Simulation summary

orthorhombic VMnZn in Ama2, #40 by PET-OMat-S (machine-learned potential) (remark: without LO-TO splitting) → highest optical phonon frequency at Γ 343 1/cm
rock-salt silicon carbide in Fm-3m, #225, +1% biaxial strain parallel to (001) by PET-OMat-S (machine-learned potential) (remark: without LO-TO splitting) → highest optical phonon frequency at Γ 469 1/cm; vs observed: unstrained SiC (3C (zinc blende), F-43m): highest zone-centre phonon = 797.5 cm⁻¹ (292 K, FTIR reflectance)
D019 MgCd3 by GGA-PBE (remark: without LO-TO splitting) → highest optical phonon frequency at Γ 181 1/cm
rhombohedral Cd2GeSiO6 in R3, #146 by SevenNet-0 (machine-learned potential) (remark: without LO-TO splitting) → highest optical phonon frequency at Γ 701 1/cm